First-principles data

Compound, Space group, Case, Method, Remark, Result, measured
cubic inverse perovskite Sr3GeO, -, -, DFT-r2SCAN, -, lattice parameter along the a axis 5.045 Å; density ρ 4.547 g/cc; avg. NN distance rNN 2.731 Å; mean nearest-neighbour (NN) distance of strontium for a coordination number of 2 2.522 Å, -
ordered AlP0.2As0.8, "I-4m2, tetragonal", -, DFT-r2SCAN, doubtful, electron band mass 0.34 m₀, -
TaZnSi2 (tantalum zinc silicide), "P4/mmm, tetragonal", -, r²SCAN+rVV10, -, V/N 14.5 Å³/atom, -
CdZn2Se3, P31m, -, r²SCAN+D3(BJ), -, V/N 24.3 Å³/atom, -
CaSn2Se3 (calcium tin selenide), "P-3m1, trigonal", -, DFT-r2SCAN, -, electron band mass 0.19 m₀, -
ordered In0.5Ga0.5N, "R3m, rhombohedral", -, RS-DDH, -, theoretical min. direct gap 1.121 eV, "In0.5Ga0.5N (alloy, wurtzite, P63mc): band gap 1.75 eV (film, 295 K, optical absorption)"
MnFr2I5Cl, "I4mm, tetragonal", -, DFT-r2SCAN, -, E_f -1.30 eV/atom, -
SrPtH2 (strontium platinum hydride), "R-3m, rhombohedral", -, DFT-HSE06, -, E_f -0.67 eV/atom, -
Ga2Al2P3Sb, R3m, -, DFT-HSE06, -, theoretical bandgap energy 0.82 eV, -
CsBrCl2, "R-3m, rhombohedral", -, PET-MAD-S 1.6 (machine-learned potential), -, Voigt–Reuss–Hill shear modulus 6.57 GPa; Hill-averaged Young's modulus 16.70 GPa; c11 23.65 GPa; c12 9.19 GPa; c13 2.40 GPa; c33 34.00 GPa, -
Ti6Ge2Si, "P-62m, hexagonal", -, DFT-HSE06, -, theoretical bandgap energy 0.00 eV, -
PtSnS3Se, "Cm, monoclinic", uniaxial [001] strain of +1%, r²SCAN+D3(BJ), -, strain energy Es 0.891 meV atom⁻¹; uniaxial normal stress (compression negative) 1.325 GPa, -